{"formula": "monoclinic Bi2Pd3S2", "sg": "C2/m", "xc": "r²SCAN", "remark": "metallic, and in good metals electrons carry most of the heat", "B/G": 4.13, "longitudinal sound velocity [km s⁻¹]": 2.99, "speed of sound (transverse waves) [km s⁻¹]": 1.28, "average sound speed v_avg [km s⁻¹]": 1.44, "Θ_D [K]": 155, "minimum lattice thermal conductivity [W/mK]": 0.40}
{"formula": "tetragonal ordered Zr0.5Ti0.5CuSn2", "sg": "P4mm", "xc": "r²SCAN", "remark": "metallic, and in good metals electrons carry most of the heat", "B/G": 2.36, "longitudinal sound velocity [km s⁻¹]": 4.44, "speed of sound (transverse waves) [km s⁻¹]": 2.31, "average sound speed v_avg [km s⁻¹]": 2.58, "Θ_D [K]": 286, "minimum lattice thermal conductivity [W/mK]": 0.70}
{"formula": "antifluorite K2PtCl6", "sg": "Fm-3m", "xc": "r2SCAN+rVV10", "B/G": 1.89, "longitudinal sound velocity [km s⁻¹]": 3.21, "speed of sound (transverse waves) [km s⁻¹]": 1.79, "average sound speed v_avg [km s⁻¹]": 1.99, "Θ_D [K]": 203, "minimum lattice thermal conductivity [W/mK]": 0.44}
{"formula": "Ti2Mo2C3", "sg": "C2/m", "xc": "r²SCAN", "remark": "metallic, and in good metals electrons carry most of the heat", "B/G": 1.61, "longitudinal sound velocity [km s⁻¹]": 7.96, "speed of sound (transverse waves) [km s⁻¹]": 4.64, "average sound speed v_avg [km s⁻¹]": 5.14, "Θ_D [K]": 679, "minimum lattice thermal conductivity [W/mK]": 1.9}
{"formula": "MgNbRuIr", "sg": "F-43m", "xc": "r²SCAN", "remark": "metallic, and in good metals electrons carry most of the heat", "B/G": 1.88, "longitudinal sound velocity [km s⁻¹]": 5.80, "speed of sound (transverse waves) [km s⁻¹]": 3.24, "average sound speed v_avg [km s⁻¹]": 3.60, "Θ_D [K]": 433, "minimum lattice thermal conductivity [W/mK]": 1.1}
{"formula": "tetragonal Fe2DyB2", "sg": "I4/mmm", "xc": "r²SCAN", "remark": "metallic, and in good metals electrons carry most of the heat", "B/G": 1.66, "longitudinal sound velocity [km s⁻¹]": 5.58, "speed of sound (transverse waves) [km s⁻¹]": 3.23, "average sound speed v_avg [km s⁻¹]": 3.58, "Θ_D [K]": 469, "minimum lattice thermal conductivity [W/mK]": 1.3}
{"formula": "triclinic CoMn2P3O12", "sg": "P-1", "xc": "r2SCAN+U", "B/G": 2.49, "longitudinal sound velocity [km s⁻¹]": 7.92, "speed of sound (transverse waves) [km s⁻¹]": 4.05, "average sound speed v_avg [km s⁻¹]": 4.54, "Θ_D [K]": 595, "minimum lattice thermal conductivity [W/mK]": 1.7}
{"formula": "rhombohedral Pd3Sr2Sb", "sg": "R-3m", "xc": "r²SCAN", "remark": "metallic, and in good metals electrons carry most of the heat", "B/G": 2.90, "longitudinal sound velocity [km s⁻¹]": 3.85, "speed of sound (transverse waves) [km s⁻¹]": 1.87, "average sound speed v_avg [km s⁻¹]": 2.11, "Θ_D [K]": 224, "minimum lattice thermal conductivity [W/mK]": 0.54}
{"formula": "hexagonal IrGe", "sg": "P6_3/mmc", "xc": "r²SCAN", "remark": "metallic, and in good metals electrons carry most of the heat", "B/G": 2.64, "longitudinal sound velocity [km s⁻¹]": 4.78, "speed of sound (transverse waves) [km s⁻¹]": 2.40, "average sound speed v_avg [km s⁻¹]": 2.69, "Θ_D [K]": 317, "minimum lattice thermal conductivity [W/mK]": 0.83, "observed": "IrGe (Pnma): Debye temperature = 160 K (polycrystal, calorimetric, T^3 term of normal-state low-temperature heat capacity)"}
{"formula": "tetragonal Ru5NbHf4", "sg": "P4/mmm", "xc": "r²SCAN", "remark": "metallic, and in good metals electrons carry most of the heat", "B/G": 2.25, "longitudinal sound velocity [km s⁻¹]": 5.12, "speed of sound (transverse waves) [km s⁻¹]": 2.71, "average sound speed v_avg [km s⁻¹]": 3.03, "Θ_D [K]": 353, "minimum lattice thermal conductivity [W/mK]": 0.90}
{"formula": "tetragonal GaIr2Y3", "sg": "P4/mmm", "xc": "r²SCAN", "remark": "metallic, and in good metals electrons carry most of the heat", "B/G": 3.55, "longitudinal sound velocity [km s⁻¹]": 3.90, "speed of sound (transverse waves) [km s⁻¹]": 1.76, "average sound speed v_avg [km s⁻¹]": 1.99, "Θ_D [K]": 215, "minimum lattice thermal conductivity [W/mK]": 0.54}
{"formula": "monoclinic SrCO3", "sg": "P2_1/m", "xc": "r²SCAN", "B/G": 2.18, "longitudinal sound velocity [km s⁻¹]": 5.24, "speed of sound (transverse waves) [km s⁻¹]": 2.79, "average sound speed v_avg [km s⁻¹]": 3.12, "Θ_D [K]": 392, "minimum lattice thermal conductivity [W/mK]": 1.1, "observed": "SrCO3 (Pnma): longitudinal speed of sound = 5.3 km/s (isotropic average from Brillouin elastic constants), transverse speed of sound = 2.8 km/s (isotropic average from Brillouin elastic constants)"}
{"formula": "cubic GaIrMnCr", "sg": "F-43m", "xc": "r²SCAN", "remark": "metallic, and in good metals electrons carry most of the heat", "B/G": 2.19, "longitudinal sound velocity [km s⁻¹]": 4.91, "speed of sound (transverse waves) [km s⁻¹]": 2.61, "average sound speed v_avg [km s⁻¹]": 2.92, "Θ_D [K]": 363, "minimum lattice thermal conductivity [W/mK]": 0.98}
{"formula": "hexagonal In3CuLa3Ge2", "sg": "P-62m", "xc": "r²SCAN", "remark": "metallic, and in good metals electrons carry most of the heat", "B/G": 2.00, "longitudinal sound velocity [km s⁻¹]": 3.94, "speed of sound (transverse waves) [km s⁻¹]": 2.16, "average sound speed v_avg [km s⁻¹]": 2.41, "Θ_D [K]": 245, "minimum lattice thermal conductivity [W/mK]": 0.54}
{"formula": "C24H36F3NO2", "sg": "P1", "xc": "r2SCAN+rVV10", "B/G": 2.35, "longitudinal sound velocity [km s⁻¹]": 3.62, "speed of sound (transverse waves) [km s⁻¹]": 1.89, "average sound speed v_avg [km s⁻¹]": 2.11, "Θ_D [K]": 312, "minimum lattice thermal conductivity [W/mK]": 1.0}
{"formula": "monoclinic CrMoLa2C3", "sg": "Cm", "xc": "r²SCAN", "remark": "metallic, and in good metals electrons carry most of the heat", "B/G": 1.89, "longitudinal sound velocity [km s⁻¹]": 5.36, "speed of sound (transverse waves) [km s⁻¹]": 2.99, "average sound speed v_avg [km s⁻¹]": 3.32, "Θ_D [K]": 393, "minimum lattice thermal conductivity [W/mK]": 1.0}
{"formula": "monoclinic FeSeBr7", "sg": "Pc", "xc": "r2SCAN+U+rVV10", "B/G": 2.62, "longitudinal sound velocity [km s⁻¹]": 2.10, "speed of sound (transverse waves) [km s⁻¹]": 1.06, "average sound speed v_avg [km s⁻¹]": 1.19, "Θ_D [K]": 110, "minimum lattice thermal conductivity [W/mK]": 0.23}
{"formula": "half-Heusler IrTiSb", "xc": "r²SCAN", "B/G": 2.41, "longitudinal sound velocity [km s⁻¹]": 5.06, "speed of sound (transverse waves) [km s⁻¹]": 2.62, "average sound speed v_avg [km s⁻¹]": 2.93, "Θ_D [K]": 325, "minimum lattice thermal conductivity [W/mK]": 0.80}
{"formula": "monoclinic Nb3IrS8", "sg": "C2/c", "xc": "r2SCAN+rVV10", "remark": "metallic, and in good metals electrons carry most of the heat", "B/G": 1.55, "longitudinal sound velocity [km s⁻¹]": 4.04, "speed of sound (transverse waves) [km s⁻¹]": 2.38, "average sound speed v_avg [km s⁻¹]": 2.64, "Θ_D [K]": 293, "minimum lattice thermal conductivity [W/mK]": 0.68}
{"formula": "monoclinic Sc6P2OS3", "sg": "C2/m", "xc": "r²SCAN", "remark": "metallic, and in good metals electrons carry most of the heat", "B/G": 1.44, "longitudinal sound velocity [km s⁻¹]": 7.45, "speed of sound (transverse waves) [km s⁻¹]": 4.48, "average sound speed v_avg [km s⁻¹]": 4.95, "Θ_D [K]": 573, "minimum lattice thermal conductivity [W/mK]": 1.4}
{"formula": "brannerite-type V2ZnO6", "xc": "r²SCAN", "B/G": 1.62, "longitudinal sound velocity [km s⁻¹]": 5.04, "speed of sound (transverse waves) [km s⁻¹]": 2.93, "average sound speed v_avg [km s⁻¹]": 3.25, "Θ_D [K]": 433, "minimum lattice thermal conductivity [W/mK]": 1.2}
{"formula": "tetragonal Ga3Pd4Sr2Sb", "sg": "P-4m2", "xc": "r²SCAN", "remark": "metallic, and in good metals electrons carry most of the heat", "B/G": 3.55, "longitudinal sound velocity [km s⁻¹]": 3.98, "speed of sound (transverse waves) [km s⁻¹]": 1.80, "average sound speed v_avg [km s⁻¹]": 2.03, "Θ_D [K]": 220, "minimum lattice thermal conductivity [W/mK]": 0.56}
{"formula": "hexagonal Zn6Hf2Mg", "sg": "P6/mmm", "xc": "r²SCAN", "remark": "metallic, and in good metals electrons carry most of the heat", "B/G": 1.55, "longitudinal sound velocity [km s⁻¹]": 4.68, "speed of sound (transverse waves) [km s⁻¹]": 2.76, "average sound speed v_avg [km s⁻¹]": 3.05, "Θ_D [K]": 357, "minimum lattice thermal conductivity [W/mK]": 0.87}
{"formula": "tetragonal RhTiSr", "sg": "P4/nmm", "xc": "r²SCAN", "remark": "metallic, and in good metals electrons carry most of the heat", "B/G": 2.31, "longitudinal sound velocity [km s⁻¹]": 2.99, "speed of sound (transverse waves) [km s⁻¹]": 1.57, "average sound speed v_avg [km s⁻¹]": 1.75, "Θ_D [K]": 175, "minimum lattice thermal conductivity [W/mK]": 0.38}
{"formula": "O3-CrNaO2", "sg": "R-3m", "xc": "r2SCAN+U", "B/G": 1.49, "longitudinal sound velocity [km s⁻¹]": 7.70, "speed of sound (transverse waves) [km s⁻¹]": 4.58, "average sound speed v_avg [km s⁻¹]": 5.07, "Θ_D [K]": 697, "minimum lattice thermal conductivity [W/mK]": 2.0}
{"formula": "tetragonal AgCoLa2C", "sg": "P4/mmm", "xc": "r²SCAN", "remark": "metallic, and in good metals electrons carry most of the heat", "B/G": 2.20, "longitudinal sound velocity [km s⁻¹]": 4.38, "speed of sound (transverse waves) [km s⁻¹]": 2.33, "average sound speed v_avg [km s⁻¹]": 2.60, "Θ_D [K]": 279, "minimum lattice thermal conductivity [W/mK]": 0.65}
{"formula": "tetragonal GaIr2Nb2Sb", "sg": "I-42d", "xc": "r²SCAN", "B/G": 2.43, "longitudinal sound velocity [km s⁻¹]": 5.16, "speed of sound (transverse waves) [km s⁻¹]": 2.66, "average sound speed v_avg [km s⁻¹]": 2.98, "Θ_D [K]": 332, "minimum lattice thermal conductivity [W/mK]": 0.82}
{"formula": "rhombohedral ordered Hf0.5Zr0.5Mn2", "sg": "R3m", "xc": "r²SCAN", "remark": "metallic, and in good metals electrons carry most of the heat", "B/G": 0.82, "longitudinal sound velocity [km s⁻¹]": 4.70, "speed of sound (transverse waves) [km s⁻¹]": 3.20, "average sound speed v_avg [km s⁻¹]": 3.49, "Θ_D [K]": 411, "minimum lattice thermal conductivity [W/mK]": 0.97}
{"formula": "cubic Be22W", "sg": "Fd-3m", "xc": "r²SCAN", "remark": "metallic, and in good metals electrons carry most of the heat", "B/G": 0.84, "longitudinal sound velocity [km s⁻¹]": 10.4, "speed of sound (transverse waves) [km s⁻¹]": 7.02, "average sound speed v_avg [km s⁻¹]": 7.66, "Θ_D [K]": 1122, "minimum lattice thermal conductivity [W/mK]": 3.3}
{"formula": "spinel Sc2MgS4", "xc": "r²SCAN", "B/G": 2.58, "longitudinal sound velocity [km s⁻¹]": 6.57, "speed of sound (transverse waves) [km s⁻¹]": 3.32, "average sound speed v_avg [km s⁻¹]": 3.72, "Θ_D [K]": 397, "minimum lattice thermal conductivity [W/mK]": 0.95}
{"formula": "orthorhombic MnN", "sg": "Pmmn", "xc": "r²SCAN", "remark": "metallic, and in good metals electrons carry most of the heat", "B/G": 3.07, "longitudinal sound velocity [km s⁻¹]": 5.31, "speed of sound (transverse waves) [km s⁻¹]": 2.53, "average sound speed v_avg [km s⁻¹]": 2.85, "Θ_D [K]": 374, "minimum lattice thermal conductivity [W/mK]": 1.1}
{"formula": "hexagonal Ga3Ir2NiZr3", "sg": "P-62m", "xc": "r²SCAN", "remark": "metallic, and in good metals electrons carry most of the heat", "B/G": 2.45, "longitudinal sound velocity [km s⁻¹]": 5.03, "speed of sound (transverse waves) [km s⁻¹]": 2.59, "average sound speed v_avg [km s⁻¹]": 2.90, "Θ_D [K]": 338, "minimum lattice thermal conductivity [W/mK]": 0.87}